rhombohedral LaGaO3 (space group R-3c), start: r²SCAN / GW (G₀W₀@r²SCAN) / calculated band-gap energy 5.95 eV; vs experimental value: LaGaO3 (Pnma): band gap = 4.4 eV
Nd₂Nb₃Si₄ (space group P2₁/c, monoclinic) / r2SCAN meta-GGA / shear elastic modulus 92 GPa / E-modulus 225 GPa
TiCu₃ (space group Fm-3m, cubic), (112)-oriented surface / r²SCAN+rVV10 / work function φ 4.34 eV
ReSbO6 (space group P21/m) / r²SCAN+rVV10 / calculated band-gap energy 2.12 eV
Zr₃AlN (space group Cmcm, orthorhombic), (130)-oriented surface / the study of adsorption in BEEF-vdW (on RPBE's structures) / BEEF-vdW ensemble uncertainty in the O adsorption energy 0.28 eV
FeB-type YPt (space group Pnma, orthorhombic), (001)-oriented surface / r²SCAN+rVV10 / work function φ 3.27 eV
Eu2Zn2P3 (space group C2/m), (111) surface / r²SCAN+rVV10 / work function φ 2.55 eV
parkerite-type Rh₃Bi₂S₂ / r2SCAN meta-GGA / mean specific surface energy of the Wulff polyhedron 0.39 J/m2 / Wulff area fraction of the main facet family 63 % / particle flatness (Wulff model) 3.319 / degree of elongation of the equilibrium particle shape 1.15 / degree of sphericity of the equilibrium crystal habit 0.69 / energy of formation of a 5 nm nanocrystal -0.338 eV/atom
DyEr₆S₈ (space group Fm-3m, cubic) / r2SCAN meta-GGA / compression modulus 93 GPa
LuBi7Cd16Sb8O48 (space group R3) / r²SCANh / calculated band-gap energy 3.29 eV
Ti₄VN₄ (space group I4/m, tetragonal), neutral Va_N / r2SCAN meta-GGA / net magnetic moment of the vacancy supercell relative to the pristine supercell -0.17 μB
Er₄Zr₃O₁₂ (space group P-1, triclinic), Se_Zr / the study of a defect (r²SCAN, against HSE06's band edges) / formation energy of the defect with the Fermi level at mid-gap, under growth conditions that favour it 1.16 eV
Sr₃FeTiO₇ (space group I4mm, tetragonal) / r²SCAN+U / shear elastic modulus 85 GPa / E-modulus 214 GPa
Mo3Rh4 (space group P21/m) / r2SCAN meta-GGA / total magnetic moment per atom 0.00 Bohr magnetons per atom
Y₂RuAg (space group P4/mmm, tetragonal) / r2SCAN meta-GGA / compression modulus 86 GPa
Rb₂UO₄ (space group I4/mmm, tetragonal) / r2SCAN meta-GGA / high-frequency dielectric constant ε_∞ (r2SCAN) 3.62